Computed values

- Mn2Fe3Al4 in P-3m1, (10-10) surface, 10.6 Å film: PBEsol average nearest-neighbor distance 2.380 Å, z_max − z_min of the slab's atomic positions 9.488 Å, minimum atomic pair distance r_min 2.246 Å
- MoS₄Te₂W₂, neutral antisite molybdenum on the tellurium sublattice (next to 1 Mo and 2 W) in a sheet, supercell of 27 atoms: LDA (remark: doubtful) electron affinity χ 3.8 eV
- Cd₄S₆SeZn₃ in No. 160, neutral antisite selenium on the sulfur sublattice (site 1 of 6), 42-site supercell, all Δμ = 0 relative to the elemental phases: PBEsol formation energy 0.3 eV
- CeRbSe₂ in No. 166: PBEsol atomic volume 32 A^3/atom; vs experimental value: volume 32.86 Å³/atom (153 K, diffraction)
- LaLu₂NbO₇ in No. 63: BLYP (remark: doubtful: it includes the strain energy of another functional's geometry) formation energy -3.6 eV per atom
- LaLuO3 in P63/mmc: TM (remark: doubtful) harmonic mean of the directional hole effective masses 2.697 m0
- Al₂PTi₆ in No. 189, neutral antisite aluminum on the titanium sublattice (14-fold site), 54-site supercell, all Δμ = 0 relative to the elemental phases: HSE06 (remark: doubtful: it includes the strain energy of another functional's geometry) formation energy 0.4 eV
- Se₈Si₃Sn in No. 5: GLLB-SC harmonic mean of the directional hole effective masses 0.729 m0
- HfVO4 in C2/m, (100) surface, 12.1 Å film: HSE06 calculated bandgap 3.0 eV
- RhSiTi in No. 62: r2SCAN formation energy -1.0 eV per atom
- Rb2AgNbS4 in Fddd: HSE06 calculated bandgap 3.1 eV
- CGaMnTi in No. 187, neutral manganese-site vacancy, supercell of 32 atoms: PBEsol+DMFT largest paramagnetic-state d-shell local moment at long times 1.167 μB, instantaneous d-shell moment (maximum over sites) 2.256 μB